Calculated properties

crystal	symmetry	method	compression modulus [GPa]	observed
Sr4NiPtZn2N2	I4/mmm, No. 139	DFT-HSE06	60	-
RuAuZn2	Fm-3m, No. 225	DFT-PBEsol	184	-
ZrRuTe	F-43m	DFT-HSE06	160	-
ThSe2Cl2	C2/m, No. 12	MACE-MPA-0+D3(BJ) (machine-learned potential)	23	-
Hg3Cd3SeTe5	P3m1, No. 156	PET-MAD-S 1.6 (machine-learned potential)	39	-
GaAl4P4Bi	R3m, No. 160	DFT-PBEsol	72	-
HgCd5S4Te2	R3, No. 146	Stillinger-Weber (force field)	54	-
BaSr2Mg6N6	P-31m, No. 162	PET-OMat-S+D3(BJ) (machine-learned potential)	94	-
ordered GdAs0.2Sb0.8	I4/mmm, No. 139	DFT-PBEsol	64	-
NaInTiF6	P312, No. 149	DFT-HSE06	21	-
BaMoO4	I41/amd	PET-OMat-S (machine-learned potential)	49	BaMoO4 (scheelite, I41/a): bulk modulus 56 GPa (high-pressure synchrotron powder X-ray diffraction)
RbHgBiCl6	P312, No. 149	MACE-MPA-0 (machine-learned potential)	11	-